{"formula": "MgS", "sg": "P63mc", "case": "+3% biaxial strain in the (0001) plane, other dimensions held", "xc": "PBEsol", "calculated smallest direct gap [eV]": 2.934}
{"formula": "AsSbS3", "case": "two-dimensional crystal", "xc": "PBE", "calculated smallest direct gap [eV]": 1.165}
{"formula": "tetragonal HfGeO4 (hafnium germanate)", "sg": "I-4m2", "xc": "r2SCAN", "calculated smallest direct gap [eV]": 4.242}
{"formula": "monoclinic InGaScAlO6", "sg": "Cm", "case": "+1.2% isotropic strain within the (001) plane", "xc": "PBE", "calculated smallest direct gap [eV]": 2.829}
{"formula": "trigonal ScGe2SbTe5", "sg": "P3m1", "xc": "HSE06", "calculated smallest direct gap [eV]": 0.644}
{"formula": "KGeI3", "sg": "Pm-3m", "xc": "LDA", "calculated smallest direct gap [eV]": 0.413}
{"formula": "orthorhombic ZnGeN2", "sg": "Pna21", "case": "-3% biaxial strain in the (001) plane", "xc": "PBE", "calculated smallest direct gap [eV]": 1.814, "measured": "unstrained ZnGeN2 (Pna21): band gap 3.2 eV (powder, diffuse reflectance at room temperature)"}
{"formula": "monoclinic SnSSe", "sg": "P2/m", "xc": "PBEsol", "calculated smallest direct gap [eV]": 0.860}
{"formula": "HfSnS4", "case": "sheet, on the lattice of TiSnS4", "xc": "HSE06", "calculated smallest direct gap [eV]": 1.973}
{"formula": "hexagonal MgZn2O3", "sg": "P6_3mc", "case": "P = 3 GPa", "xc": "HSE06@PBE", "calculated smallest direct gap [eV]": 3.259, "measured": "MgZn2O3 (alloy, P63mc): band gap 3.99 eV (film, optical transmission)"}
{"formula": "rock-salt PbSe", "sg": "Fm-3m", "xc": "GW (G₀W₀@LDA)", "calculated smallest direct gap [eV]": 0.515, "measured": "smallest direct gap 0.29 eV (rocksalt, 300 K, direct)"}
{"formula": "hexagonal InB5N6", "sg": "P-62m", "xc": "LDA", "calculated smallest direct gap [eV]": 3.171}